[DFT (PBEsol)] orthorhombic Pb2ZrSnO6 [No. 38], biaxially strained by +1% in the (001) plane: calculated band gap = 2.3 eV
[HSE06@PBE] tetragonal K2BrI [No. 123]: calculated band gap = 4.0 eV
[LAK] InGaSb2 [Pmmn]: calculated band gap = 0.0 eV; vs experiment: Ga0.5In0.5Sb (alloy, F-43m): band gap = 0.43 eV
[HSE06@PBE] tetragonal LaSi2NbO8 [No. 119], biaxially strained by +1.6% in the (100) plane: calculated band gap = 4.1 eV
[r²SCAN0] trigonal GaAlSb2 [No. 156]: calculated band gap = 1.7 eV
[TPSS] hexagonal tungsten triselenide [No. 191]: calculated band gap = 0.0 eV
[HSE06@PBE] trigonal barium cadmium tantalate [No. 164]: calculated band gap = 5.3 eV
[hybrid DFT (HSE06)] trigonal In2Ga4As5Sb [No. 156] (remark: doubtful: the step to a band edge, which was taken from another method's bands, may not hold here): calculated band gap = 0.0 eV
[hybrid DFT (HSE06)] trigonal Cd2HgSeTe2 [No. 156]: calculated band gap = 0.6 eV
[HSE06@PBE] orthorhombic NaZnHF2 [No. 47], at 5 GPa: calculated band gap = 4.6 eV
[DFT-LDA] hexagonal WMoS2Te2 [No. 187], shear strain of +2.25% between the [11-20] and [0001] directions: calculated band gap = 0.0 eV
[DFT (PBEsol)] tetragonal lithium zinc phosphate [No. 82], uniaxial [001] strain of -2%: calculated band gap = 4.2 eV
[HSE06@PBE] rhombohedral NaLiTaNbO6 [No. 146], biaxially strained by +1.5% in the (11-20) plane: calculated band gap = 5.0 eV
[DFT (PBE)] SrTiO3 [P4mm], +1.6% biaxial strain in the (001) plane, other dimensions held: calculated band gap = 1.9 eV; vs experiment: unstrained SrTiO3 (cubic perovskite, Pm-3m): band gap = 3.2 eV
[HSE06@PBE] tetragonal Li4AsH [No. 88], uniaxial [001] strain of -2.25%: calculated band gap = 1.5 eV
[AM05] orthorhombic Ta3NbWMo3 [No. 35], biaxially strained by +0.5% in the (001) plane: calculated band gap = 0.0 eV
[DFT (PBEsol)] tetragonal In2PAs [No. 115], shear strain of +3.6% between the [110] and [001] directions: calculated band gap = 0.0 eV
[PBE0@PBE] monoclinic Ge2SiN4 [No. 9], biaxially strained by -1.5% in the (001) plane: calculated band gap = 5.1 eV
[HSE06@PBE] orthorhombic Si3Ge2Sn [No. 44], biaxially strained by +0.5% in the (001) plane: calculated band gap = 0.8 eV
[DFT (PBE)] altaite (lead telluride), +1% (001) biaxial strain, out-of-plane dimension fixed: calculated band gap = 0.8 eV; vs experiment: unstrained PbTe (rock salt, Fm-3m): band gap = 0.32 eV (300 K, earlier experiment)
[HSE06+D3(BJ)] monoclinic GeSn2N4 [No. 6]: calculated band gap = 1.8 eV
[optB88-vdW] Ge2ZrNbO6 [Pmm2]: calculated band gap = 0.0 eV
[GW (G0W0 from PBE)] delafossite copper indium oxide [No. 166], uniaxial [0001] strain of -3%: calculated band gap = 1.5 eV
[revTPSS] tetragonal Pb4SnTe5 [No. 139]: calculated band gap = 0.5 eV; vs experiment: Pb0.8Sn0.2Te (alloy, Fm-3m): band gap = 0.21 eV (300 K, p-type, electrolyte contact, near-surface region, capacitance-voltage extrapolation)